Calculated properties

formula	space group	method	incompressibility [GPa]	lab value
orthorhombic SrSiO₃	No. 19	r2SCAN+rVV10	69	SrSiO3 (Pm-3m): bulk modulus = 211 GPa (diamond-anvil cell P-V data)
orthorhombic Mg₂HgTe₃	No. 36	r2SCAN+rVV10	40	-
monoclinic Mg₆ScZr₅N₁₂	No. 13	r2SCAN	193	-
triclinic AgSc₃S₄Cl₂	No. 1	r2SCAN	36	-
BaSrCa5Bi2SiO6	Cmcm	PBEsol	53	-
monoclinic Ag₈Cd₃MnSn₃SiTe₁₂S₄	No. 6	r2SCAN+rVV10	47	-
rhombohedral CsLa₈Au₂Ge₂As₅Te₂	No. 166	r2SCAN+rVV10	63	-
tetragonal AlZr₂SiTe₂	No. 115	r2SCAN	38	-
ReOs3Ir3	R3m	r2SCAN	394	-
orthorhombic MnPd₂	No. 62	r2SCAN	154	-
rhombohedral CaThGe₃O₉	No. 148	r2SCAN	183	-
monoclinic CsSc₃S₅	No. 12	r2SCAN+rVV10	46	-
monoclinic V₂Mo₂O₁₁	No. 5	r2SCAN+rVV10	99	-
monoclinic KSiAsTe	No. 14	r2SCAN	20	-
rhombohedral Pt₃Hg₂Bi₂	No. 166	r2SCAN+rVV10	114	-
triclinic SrCa₃Mn₈O₁₆	No. 1	r2SCAN+U	137	-
cubic CsPaO₃	No. 221	r2SCAN	142	-
hexagonal KAu₅	No. 191	r2SCAN	92	-
tetragonal Ca₄Tc₅O₂₀	No. 88	r2SCAN	61	-
orthorhombic CeThO₄	No. 59	r2SCAN	194	-
orthorhombic TiTaAuB	No. 63	PBEsol	220	-
Er6Cu6BeSi5	P31m	r2SCAN	101	-
monoclinic Sr₃Fe₂O₆	No. 9	r2SCAN+U	96	-
orthorhombic ZrSn₂Te₄	No. 55	r2SCAN+rVV10	19	-
CaNi2Al3	P6/mmm	r2SCAN	102	-
TaVO5	P4/n	r2SCAN	53	-
In3OTe	Pm-3m	r2SCAN+rVV10	50	-
rhombohedral Ca₃BeCdAs₂S₂	No. 166	r2SCAN+rVV10	63	-
trigonal Sr₂(SO₄)₂·H₂O	No. 144	r2SCAN	44	-
trigonal CsSc₃Th₂S₆	No. 164	r2SCAN	83	-
Sn2WO5	C2/m	PBEsol	32	-
tetragonal Cs₅As₃O₁₀	No. 92	r2SCAN	26	-